First-principles data

AlGa5InSb7 (Cm), Ge replacing Sb (site 4 of 7), 1 in 21
functional: LDA
calculated HOMO-LUMO energy gap ΔEHL: 0.000 eV

enargite AsCu3S4, W replacing As, 1 in 4
functional: PBEsol
substitutional energy: -0.66 eV

Ga4SSeTe2, neutral missing Ga atom (site 7 of 8) in a sheet, 32-atom cell
functional: HSE06
remark: doubtful
workfunction: 5.71 eV

NiTi2Zn5 (I4/mmm), neutral Ti antisite on the Zn site (next to 4 Ni and 8 Zn), 32-atom cell, from the pure elements
functional: optB86b-vdW
remark: doubtful: it includes the strain energy of another functional's geometry
formation energy: 0.01 eV

AgHg2BSe4 (I-4), K substituting for Ag, 1 in 4
functional: PBEsol+D3(BJ)
remark: doubtful: it includes the strain energy of another functional's geometry
substitutional energy: -1.30 eV

Nb4O5 (P42/nmc), Fe substituting for Nb, 1 in 16
functional: mBEEF
remark: doubtful: it includes the strain energy of another functional's geometry
substitutional energy: 2.25 eV

Cd2HgS2Se (Imm2), (0 1 0) facet, 4.2 Å film
functional: mBEEF
remark: doubtful: it includes the strain energy of another functional's geometry
surface energy γ: 0.21 J/m^2

AlPtTh (P31m), neutral missing Th atom, 54-atom cell
functional: HSE12s
density of states N(E) averaged over approximately EF ± 0.4 eV: 0.426 states/eV per atom

CSi (Amm2), neutral Si antisite on the C site (next to 1 C), 48-atom cell, C-rich
functional: PET-OMat-S (machine-learned potential)
formation energy: 0.68 eV

In2Si2O7 (C2/m), Rh substituting for In, 1 in 8
functional: SevenNet-l3i5 (machine-learned potential)
substitutional energy: 3.55 eV

AsNPt (P2_13)
functional: PET-OMAD-S (machine-learned potential)
incompressibility: 201 GPa

Ge4ScY (P2/c)
functional: r2SCAN+SOC
remark: doubtful: it includes the strain energy of another functional's geometry
excess enthalpy over a mechanical mixture of I41/amd YGe2 and I41/amd ScGe2: 17.62 meV/atom

Al4Ni3Pt (I4/mmm), neutral missing Pt atom, 32-atom cell, from the pure elements
functional: r2SCAN+rVV10
formation energy: 2.10 eV

Th2S2SeH2 (R-3m), sheet, 3 layers
functional: HSE06+D3(BJ)
calculated smallest valence-to-conduction band gap at the same k-point: 3.661 eV
harmonic average of the effective mass of holes over crystal directions: 0.902 m_e

Ga5P4Sb (Cm), neutral missing P atom (site 3 of 4), 30-atom cell, from the pure elements
functional: PBEsol
remark: doubtful
formation energy: 3.24 eV

Pb8S5Se3 (P2/m)
functional: r²SCAN
cell volume per atom: 27.7 Å3/atom

S2SeTeZn4 (Pmm2), neutral missing Se atom, 32-atom cell
functional: r²SCAN
calculated maximum gap around the Fermi energy: 1.661 eV
calculated HOMO-LUMO energy gap ΔEHL: 1.661 eV

AlScZr (I4mm), (1 1 0) facet, 11.1 Å film
functional: HISS
density of states N(E) averaged over approximately EF ± 0.2 eV: 0.655 states/eV per atom

CsBF4 (Pnma)
functional: PBEsol
cell volume per atom: 17.8 Å3/atom
observed: volume = 18.12 Å³/atom (diffraction)

Pd5SiSn (P4/mmm)
functional: PBEsol
density of states N(E) averaged over approximately EF ± 0.4 eV: 0.203 states/eV per atom

In2O3 (R-3), (11-20) facet, 5.5 Å film
functional: PET-OMAD-S (machine-learned potential)
surface energy γ: 1.12 J/m^2

Al3AsInP3 (Cm), (0 1 0) facet, 6.0 Å film
functional: N12-SX
calculated VBM–CBM gap: 1.05 eV

AuGe2Zr (P4/nmm), (1 0 1) facet, 14.4 Å film
functional: HSE06
remark: doubtful
density of states N(E) averaged over approximately EF ± 0.2 eV: 0.334 states/eV per atom

Se3SiY4 (I4/mmm), (1 0 0) facet, 11.4 Å film
functional: r²SCAN
density of states N(E) averaged over approximately EF ± 0.2 eV: 0.316 states/eV per atom